ScNi$_{2}$Sb (Fm$\bar{3}$m), silicon dopant on an antimony site (Si$_{\mathrm{Sb}}$), sublattice concentration 1/8; PET-OMAD-S (machine-learned potential); substitution energy -0.64 eV
Cs$_{2}$MnI$_{6}$ (Fm$\bar{3}$m); PBEsol; formation energy from the elements -1.08 eV per atom
TaCo$_{8}$ (I4/mmm), (110) face, d$_{slab}$ = 10.6 Å; HSE06 (remark: doubtful: it includes the strain energy of another functional's geometry); surface energy per unit area 1.57 J m⁻²
CaNbO$_{4}$ (P$\bar{1}$); PBEsol; formation energy from the elements -2.76 eV per atom
HfNbCoGe$_{2}$ (C2/m); PET-OMat-S (machine-learned potential); V/N 16.0 Å³/atom
barium fluorosilicate (BaSiF$_{6}$) (Fm$\bar{3}$m); LDA; calculated max. energy gap near E$_{F}$ 6.774 eV; calculated ε(lowest unoccupied) − ε(highest occupied) 6.774 eV
YFeC (P4$_{2}$/mmc), strontium dopant on an yttrium site (Sr$_{\mathrm{Y}}$), sublattice concentration 1/8; BLYP; D(E) averaged from about 0.4 eV below to about 0.4 eV above E$_{F}$ 0.888 states/eV per atom; spin polarization near E$_{F}$ -37.69 %; largest local spin magnetic moment μ$_{spin}$ 1.268 μB
BaPtN (P4$_{2}$/mmc), lead dopant on a platinum site (Pb$_{\mathrm{Pt}}$), sublattice concentration 1/8; SCAN (remark: doubtful: it includes the strain energy of another functional's geometry); substitution energy 3.19 eV
HfZrMoRh (P4mm), neutral molybdenum monovacancy (V$_{\mathrm{Mo}}$), cell size N$_{atoms}$ = 32; r2SCAN; D(E) averaged from about 0.4 eV below to about 0.4 eV above E$_{F}$ 0.836 states/eV per atom
Ta5Ru6Pt (Immm), (001) surface, 6.3 Å film; HSE06; D(E) averaged from about 0.2 eV below to about 0.2 eV above E$_{F}$ 0.562 states/eV per atom
gallium trifluoride (GaF$_{3}$) (Cmcm); HSE06; lattice constant a 7.247 Å; b 12.46 Å; lattice parameter c 7.388 Å
YSc2Te4 (C2/m), (001) surface, 6.4 Å film; PBEsol; WF 4.96 eV
CaNi$_{4}$Sn$_{6}$ (I$\bar{4}$2m), (001) face, d$_{slab}$ = 4.7 Å; r2SCAN; calculated bandgap energy 0.00 eV
Pu3Ga (Pm-3m); PET-OMat-S (machine-learned potential) (remark: not the ground state); formation energy from the elements -0.27 eV per atom [observed: formation enthalpy -158.2 kJ/mol (solution calorimetry)]
Pt$_{5}$Al (P4/mmm); PET-OMat-S (machine-learned potential); bulk elastic modulus 221 GPa
Hf2Co6B (P4/mmm); HISS (remark: doubtful: the cells may be in different spin or electronic states, so their differences needn't come from the stated change); D(E) averaged from about 0.4 eV below to about 0.4 eV above E$_{F}$ 0.330 states/eV per atom; spin polarization near E$_{F}$ 11.53 %; largest local spin magnetic moment μ$_{spin}$ 1.584 μB
PtNiCu3 (Imm2), (110) surface, 4.2 Å film; PBEsol; surface energy per unit area 1.78 J m⁻²
AgBaAsTe3 (P21/m); r2SCAN; formation energy from the elements -0.68 eV per atom
HfMoGe (Pnma), (001) face, d$_{slab}$ = 12.4 Å; r2SCAN; WF 4.35 eV
Nb$_{5}$WMn$_{4}$ (P4/mmm), (110) face, d$_{slab}$ = 8.7 Å; PBEsol; nearest-neighbor distance averaged over all atoms 2.562 Å; film thickness measured between the outermost atomic centers 6.656 Å; shortest nearest-neighbor distance 2.472 Å
PuPt2Si2 (P4/nmm), (100) surface, 8.4 Å film; PBEsol (remark: not the ground state); WF 4.31 eV
Y$_{3}$PdIn$_{2}$Al$_{3}$ (P31m), neutral boron interstitial defect (B$_{\mathrm{i}}$), cell size N$_{atoms}$ = 27; AM05; D(E) averaged from about 0.4 eV below to about 0.4 eV above E$_{F}$ 0.392 states/eV per atom
Al7P5As2 (Cm), neutral Al vacancy (site 1 of 7), 42-atom cell; PBEsol+SOC (remark: doubtful: the moment doesn't fit the electron count, so bands are partly filled on this k-mesh); total magnetic moment per cell 2.403 μB; largest local spin magnetic moment μ$_{spin}$ 0.236 μB; maximum on-site orbital magnetic moment (absolute value) 0.001 μB
BaNiZnAs$_{2}$ (I$\bar{4}$m2); r2SCAN; calculated bandgap energy 0.00 eV